DFT results

- HfV3N4 [Pm-3m]: PET-OMAD-S (machine-learned potential) B0 328 GPa
- TaRu2Co [P4/mmm]: GGA-PBEsol B0 294 GPa
- Ru [Fm-3m]: EAM (force field) B0 326 GPa [experimental value: Ru (P63/mmc): bulk modulus = 321 GPa]
- In2GaAs3 [Cm]: GGA-PBE B0 51 GPa
- CoPt2Cu [R3m]: PET-OMat-S (machine-learned potential) B0 199 GPa
- MnZn3 [Pm-3m]: GGA-PBE (remark: not the ground state) B0 90 GPa
- TaNbN2 [P-6]: PET-OMat-S (machine-learned potential) B0 293 GPa
- Cu3Au-type PtCu3: GGA-PBEsol B0 199 GPa
- Cd3MgSe3Te [P3m1]: PET-OMAD-S (machine-learned potential) B0 46 GPa
- TaNb3P4 [Pmm2]: MACE-MPA-0 (machine-learned potential) B0 206 GPa
- LiCu3Sn2 [P-3m1]: PET-MAD-S 1.6 (machine-learned potential) B0 71 GPa
- HgZnSSe [R3m]: GGA-PBE B0 52 GPa
- RuNi3Ge2Si2 [Pm]: PET-OMat-S (machine-learned potential) B0 163 GPa
- LuAl2N3 [Immm]: MACE-MPA-0 (machine-learned potential) B0 229 GPa
- Zr3GeO8 [P2/m]: MACE-MPA-0 (machine-learned potential) B0 191 GPa
- CdZnBi4 [F222]: PET-OMat-S (machine-learned potential) B0 27 GPa
- fluorite-type PtAl2: r²SCAN B0 143 GPa
- Cd4SnSiO8 [F-43m]: SevenNet-0+D3(BJ) (machine-learned potential) B0 136 GPa
- NbSiC2 [P63mc]: MACE-MPA-0 (machine-learned potential) B0 124 GPa
- rock-salt ZrC: GGA-PBE B0 223 GPa [experimental value: bulk modulus = 206 GPa (298 K)]
- CdHg4Se5 [Imm2]: SevenNet-l3i5 (machine-learned potential) B0 44 GPa
- ZnO [P63mc]: SevenNet-l3i5 (machine-learned potential) B0 134 GPa [experimental value: ZnO (zincite, P63mc): bulk modulus = 139.4 GPa (polycrystal, 298 K, adiabatic, 99% dense, ultrasonic interferometry)]
- Li6CoSn2 [P-62m]: PET-OMat-S (machine-learned potential) B0 32 GPa
- CaZnPI [R3m]: PET-MAD-S 1.6 (machine-learned potential) B0 27 GPa